{"formula": "V2Ru", "sg": "P-3m1", "xc": "DFT-r2SCAN", "volume [A^3/atom]": 13}
{"formula": "tetragonal AlGa₂LaMg", "sg": "I4̄m2", "case": "(100) face, 10.8 Å slab", "xc": "r2SCAN+SOC", "electron work function [eV]": 3.9}
{"formula": "tetragonal BaBiFMg", "sg": "P4/nmm", "xc": "HISS+SOC", "calculated smallest valence-to-conduction band gap at the same k-point [eV]": 1.077, "measured": "band gap 0.9 eV (LaOAgS-type (1111) tetragonal, powder, diffuse reflectance)"}
{"formula": "orthorhombic Ag₂Au₃In", "sg": "Pmmn", "case": "(100) face, 9.6 Å slab", "xc": "DFT-PBEsol", "density of electronic states g(E) within roughly 0.2 eV on either side of the Fermi level [states/eV per atom]": 0.321}
{"formula": "Ta4AlC3", "sg": "P63/mmc", "xc": "EV93", "density of electronic states g(E) within roughly 0.4 eV on either side of the Fermi level [states/eV per atom]": 0.317}
{"formula": "HfMoO4", "sg": "Cmmm", "case": "(100) surface, 13.4 Å film", "xc": "r2SCAN+rVV10", "remark": "doubtful: it includes the strain energy of another functional's geometry", "E_surf [J/m^2]": 1.4}
{"formula": "BaSr2Pd2", "sg": "Cmc21", "xc": "DFT-r2SCAN", "density of electronic states g(E) within roughly 0.2 eV on either side of the Fermi level [states/eV per atom]": 0.455}
{"formula": "tetragonal CdGeIn₂N₄", "sg": "I4̄2m", "case": "neutral Ge vacancy (V_Ge), pure-element reservoirs, 32-atom supercell", "xc": "DFT-HSE06", "remark": "doubtful: it includes the strain energy of another functional's geometry", "E_f [eV]": 9.0}